Calculated properties

Measurements on unstrained Ge (Fd-3m) find a volume of 22.64 Å³/atom (298 K, diffraction). Calculations on hexagonal-diamond Ge (P6_3/mmc, #194) ((11-20)-plane biaxial strain: +4.5%) with r2SCAN meta-GGA yield a cell volume per atom of 24.6 A^3/atom. Calculations on the cobalt nickel silicide Co3Ni2Si5 (P4/mmm, #123) with r2SCAN meta-GGA yield a ΔHf of -0.29 eV/atom. Calculations on TiMo2Co intermetallic (Imm2, #44) (parallel spin alignment) with r2SCAN meta-GGA yield a total magnetic moment per atom of 0.38 μB per atom. Calculations on the lead cadmium beryllium telluride Pb2CdBeTe4 (P3m1, #156) with PET-OMat-S (machine-learned potential) yield a ΔHf of -0.24 eV/atom.